DFT results

| compound | symmetry | method | result | observed |
|---|---|---|---|---|
| cubic BaSnO3 | Pm-3m | r²SCAN+rVV10 | cell volume per atom 14.1 Å^3/atom | volume = 13.87 Å³/atom (diffraction) |
| TiSi2O6 | C2 | PBE | hole conductivity effective mass (directional harmonic mean) 2.637 m_0 | - |